Calculations on orthorhombic Th₆IrS₄ [Cmcm, no. 63] with DFT (r2SCAN) yield a volume of 25 Å³ per atom.

With DFT (r2SCAN), we obtain for orthorhombic La₃SbO₃ [Fmmm, no. 69] a volume of 24 Å³ per atom. Experiment gives La3SbO3 (C2/m) a volume of 22.02 Å³/atom (293 K, diffraction).

With DFT-PBEsol, we obtain for trigonal Li₁₅Al₂N₂ [P3m1, no. 156] a volume of 18 Å³ per atom.

Calculations on monoclinic Pb₂SnGeTe₄ [Cm, no. 8] with hybrid DFT (HSE06) yield a volume of 33 Å³ per atom.

With HSEsol, we obtain for monoclinic Sb₄BO₆(BO₃) [P2₁, no. 4] a volume of 20 Å³ per atom.

Calculations on rhombohedral BiP [R3m, no. 160] with r²SCAN+rVV10 yield a volume of 26 Å³ per atom.

With DFT-PBEsol, we obtain for cubic Zr₃NbPd₂N [Fd-3m, no. 227] a volume of 16 Å³ per atom.

With PBE0, we obtain for rhombohedral KOsF₆ [R-3, no. 148] a volume of 16 Å³ per atom. Measurements on it find a volume of 15.14 Å³/atom (diffraction).